Simulation summary

Within LDA, SnGeSi4 in P3m1 (+1.5% uniaxial strain along [1-100]) (remark: doubtful: the gap is so narrow that the bands may be crossed or inverted) is found to have a calculated energy band gap of 0.1 eV.

4H-germanium was studied in vdW-DF-cx, where its calculated energy band gap equals 0.0 eV.

Within HSE06, a sheet of CdBr2 is found to have a calculated energy band gap of 4.6 eV.

Within r²SCAN, cubic perovskite barium stannate (+1% [001] uniaxial strain, lateral dimensions fixed) is found to have a calculated energy band gap of 1.4 eV. Experiment gives unstrained BaSnO3 (perovskite, Pm-3m) a band gap of 3.1 eV.

K2TaAsO6 in Fm-3m, #225 was studied in HSE06, where its calculated energy band gap equals 3.7 eV.

Within vdW-DF-C09, hexagonal lanthanum oxide (external pressure of 6 GPa) is found to have a calculated energy band gap of 3.8 eV. When La2O3 (P-3m1) at ambient pressure is measured, the band gap is 5.4 eV (single crystal, optical absorption edge).

Within LDA, MgCdGe2O4 in P4mm is found to have a calculated energy band gap of 1.0 eV.

Within PBEsol+D3(BJ), zinc oxide (uniaxial strain ∥ [0001]: +1.5%) is found to have a calculated energy band gap of 0.7 eV. Measurements on unstrained ZnO (wurtzite, P63mc) find a band gap of 3.2 eV.